First-principles data

Within r2SCAN+rVV10, Al substituting for Ga in MnGaGe (P4/nmm) (1 in 8) (remark: doubtful: it includes the strain energy of another functional's geometry) is found to have a substitutional energy of -0.23 eV. The (11-20) surface of SrCa2Zn2Si2 (R-3m) (8.3 Å film) was studied in DFT (r2SCAN), where its work function equals 3.11 eV. Sc₂HfCu (1 1 0) (P4/mmm) (6.7 Å thick) was studied in r2SCAN+SOC (remark: doubtful: it includes the strain energy of another functional's geometry), where its surface energy σ equals 1.45 J m⁻². Within rev-vdW-DF2, a 2D form of hexagonal BN (1 layer thick) (remark: doubtful: two programs disagree under rev-vdW-DF2) is found to have a theoretical energy band gap of 4.29 eV. Experiment gives BN (hexagonal, P63/mmc) a band gap of 5.9 eV (monolayer, 298 K, approximate value). Within MS0, Mo_Hf (3-fold site) in Hf₃C₂Si (P6₃/mmc) (1/18 substitution) is found to have a density of states within about 0.4 eV of the Fermi energy of 0.275 states/eV per atom. PdAu5Cu4 (Cmmm) was studied in hybrid DFT (HSE06), where its volume equals 15.1 A^3/atom. KNaBeGeCl₆ (R3) was studied in DFT (PBEsol) (remark: doubtful), where its volume equals 27.1 A^3/atom. Within DFT (PBEsol), Ru₅Rh (R32) is found to have a density of states within about 0.4 eV of the Fermi energy of 0.854 states/eV per atom. Within DFT-LDA, FePt₂Ni₆ (C2/m) is found to have a density of states within about 0.2 eV of the Fermi energy of 1.270 states/eV per atom, an electron spin polarization in an energy window around E_F of -49.99 % and a maximum site-projected spin moment of 2.754 Bohr magnetons. Ga₂Al (0 0 1) (P4/mmm) (6.1 Å thick) was studied in LDA (VWN), where its theoretical energy band gap equals 0.00 eV. V₃Cr₂ (I4/mmm) was studied in SevenNet-0 (machine-learned potential), where its elastic stiffness constant C11 equals 285.6 GPa, its elastic stiffness constant C12 equals 164.6 GPa, its elastic stiffness constant C13 equals 177.1 GPa, its elastic stiffness constant C33 equals 289.1 GPa and its elastic stiffness constant C44 equals -54.88 GPa. Within DFT (r2SCAN), neutral Cu_Al in Ti₂Ir₂CoCuAl₂ (P-4m2) (vs. pure elements, 32 atoms/cell) is found to have a formation energy of 1.76 eV. In₂AlGaSe₆ (P1) was studied in DFT (PBEsol), where its ΔE_f equals -0.58 eV/atom. MgSnP (P4/nmm) was studied in SevenNet-0 (machine-learned potential), where its ΔE_f equals -0.32 eV/atom. Neutral Al_W in Ti₄WAl₂C₃ (R3m) (vs. pure elements, 40 atoms/cell) was studied in DFT-LDA (remark: doubtful: it includes the strain energy of another functional's geometry), where its formation energy equals 1.19 eV. LaYNi₂Ge₄ (C2) was studied in DFT-LDA, where its density of states within about 0.4 eV of the Fermi energy equals 0.428 states/eV per atom. Neutral Vac_W (site 3 of 3) in Ta₃W₂Mo (Cmmm) (supercell of 36 atoms) was studied in DFT (r2SCAN), where its density of states within about 0.4 eV of the Fermi energy equals 0.767 states/eV per atom. Within CHGNet 0.3.0 (machine-learned potential), Ca2MgWO6 (P21/c) is found to have a volume of 12.1 A^3/atom. Measurements on it find a volume of 11.60 Å³/atom (293 K, diffraction). Sc₃Ti₅N₈ (R-3m) was studied in r2SCAN+rVV10, where its density of states within about 0.4 eV of the Fermi energy equals 0.347 states/eV per atom. Within DFT (PBEsol), a neutral H vacancy (12-fold site) in Ca4Mg3H14 (P-62m) (63-atom cell) is found to have a net spin magnetic moment per cell of 1 Bohr magnetons and a maximum site-projected spin moment of 0.047 Bohr magnetons. Cs₂IrClBr₅ (I4mm) was studied in MACE-MPA-0 (machine-learned potential) (remark: without LO-TO splitting), where its ω_max(Γ) equals 258 1/cm. CdHg₄Te₅ (1 0 0) (I-4m2) (6.9 Å thick) was studied in DFT (r2SCAN), where its average nearest-neighbour interatomic distance equals 2.799 Å, its separation of the film's two opposite outermost atomic planes equals 5.084 Å and its minimum distance between any two atoms equals 2.787 Å. The (0001) surface of Li3As (P63/mmc) (3.9 Å film) was studied in G0W0+BSE, where its exciton binding energy (lowest direct state) equals 0.913 eV and its lowest bright exciton energy equals 1.723 eV. Au_W in hP12-WB₂ (doped with 25% gold) was studied in HISS, where its density of states within about 0.4 eV of the Fermi energy equals 0.206 states/eV per atom.